Formula & Space group & System & Theory & Remark & Result & experiment \\
\hline
tetragonal NbMo2CrN2 & P4mm, tetragonal & +3% (001) biaxial strain & r2SCAN & doubtful & computed Eg 0.00 eV & - \\
Nb4Mn4Ni4GaSi3 & P-43m & - & PBEsol & without LO-TO splitting & highest phonon wavenumber at q = 0 (without LO–TO splitting) 312 cm-1 & - \\
monoclinic C7H3F2As & P21/m, monoclinic & under 2 GPa pressure & LDA & - & reciprocal of the direction-averaged inverse hole effective mass 2.228 m0 & - \\
trigonal Al3NP2 & P3m1, trigonal & - & r2SCAN & - & computed smallest valence-to-conduction band gap at the same k-point 0.592 eV & - \\
rhombohedral MgHg2ZnTe4 & R3m, rhombohedral & - & r2SCAN & - & density 7.763 g/cm³; avg. NN distance rNN 2.955 Å; a-axis length 4.215 Å; unit cell dimension c 41.76 Å; average of the 6 shortest interatomic distances from the Mg site 2.969 Å & - \\
monoclinic C4H7N3Se2 & P21/c, monoclinic & - & r2SCAN+D3(BJ) & - & ΔHf 0.03 eV atom⁻¹ & - \\
orthorhombic HfZr2Pt4Ge4 & Immm, orthorhombic & - & HSE06 & doubtful: the average over energy may be far from the value at the Fermi level itself, and can even change the other way & electronic density of states near the Fermi level (within about 0.4 eV) 0.221 states/eV per atom & - \\
rhombohedral CaMn3SiGe3O12 & R-3, rhombohedral & - & r2SCAN & not the ground state & net magnetic moment μ 0.75 μ_B/atom & - \\
trigonal Zr2N2Te & P-3m1, trigonal & uniaxial strain ε = +0.75% along [11-20] & r2SCAN & - & a-axis length 3.697 Å; unit cell dimension c 7.079 Å; density 6.664 g/cm³; avg. NN distance rNN 2.350 Å; minimum first-shell distance around Zr 2.161 Å; distance from zirconium to the furthest atom in its first coordination sphere 2.179 Å & - \\
cubic xenon & Im-3m, cubic & - & r2SCAN & doubtful & reciprocal of the direction-averaged inverse hole effective mass 2.124 m0 & - \\
CrPt4NiP & P4/mmm & - & PET-OMat-S (machine-learned potential) & - & compression modulus 188 GPa & - \\
monoclinic CoNi2PdGe4 & Pm, monoclinic & - & PET-OMat-S (machine-learned potential) & without LO-TO splitting & highest phonon wavenumber at q = 0 (without LO–TO splitting) 280 cm-1 & - \\
rhombohedral GaAl3BP5 & R3m, rhombohedral & - & PET-MAD-S 1.6 (machine-learned potential) & without LO-TO splitting & highest phonon wavenumber at q = 0 (without LO–TO splitting) 701 cm-1 & - \\
alpha-ThSi2-type LaSi2 & I41/amd & - & HSEsol & - & electronic density of states near the Fermi level (within about 0.2 eV) 0.380 states/eV per atom & - \\
U2Cr3Si & P63/mmc & - & PBEsol & - & mean atomic volume 14.6 Å^3/atom & - \\
NiPtSi2 & Pmn21 & - & BEEF-vdW & - & mean atomic volume 14.0 Å^3/atom & - \\
CuAlBr4 & I-4 & - & AM05 & - & mean atomic volume 30.1 Å^3/atom & CuAlBr4 (P-42c): volume = 29.04 Å³/atom (293 K, diffraction) \\
CuAl3P2Se2 & P-4m2 & - & PBEsol & - & elastic stiffness c13 63.00 GPa; elastic stiffness c33 109.8 GPa; elastic stiffness c44 45.36 GPa; VRH Poisson's ratio 0.305; longitudinal sound velocity vl (polycrystalline) 5.907 km/s; transverse elastic wave velocity in the polycrystal 3.131 km/s & - \\
tetragonal europium oxybromide & P4/nmm, tetragonal & - & MGGAC & - & maximum local spin moment 5.906 μB & - \\
TiNb3S4Se4 & P3m1 & - & r2SCAN+D3(BJ) & - & density 5.089 g/cm³; avg. NN distance rNN 2.507 Å; a-axis length 3.404 Å; unit cell dimension c 25.07 Å; average of the 6 shortest interatomic distances from the Nb site 2.541 Å & - \\
tetragonal V5S4 & I4/m, tetragonal & +1.2% (100) biaxial strain & MACE-MPA-0 (machine-learned potential) & - & E_strained − E_unstrained 2.212 meV atom⁻¹; mean biaxial stress (tension positive) 2.071 GPa & - \\
tetragonal Gd2Sc2O & P4/mmm, tetragonal & under 8 GPa pressure & PBEsol+SOC & - & electronic density of states near the Fermi level (within about 0.2 eV) 0.893 states/eV per atom; maximum local spin moment 6.782 μB; highest atom-resolved orbital moment mL in absolute value 0.042 μB & - \\
ScSb3Se4TeS & Pm & at 4.5 GPa & HSE06+D3 & - & computed Eg 0.39 eV & - \\
cubic FeIn4 & Im-3m, cubic & - & MS-B86bl & - & spin polarisation near the Fermi level 45.49 %; maximum local spin moment 2.150 μB & - \\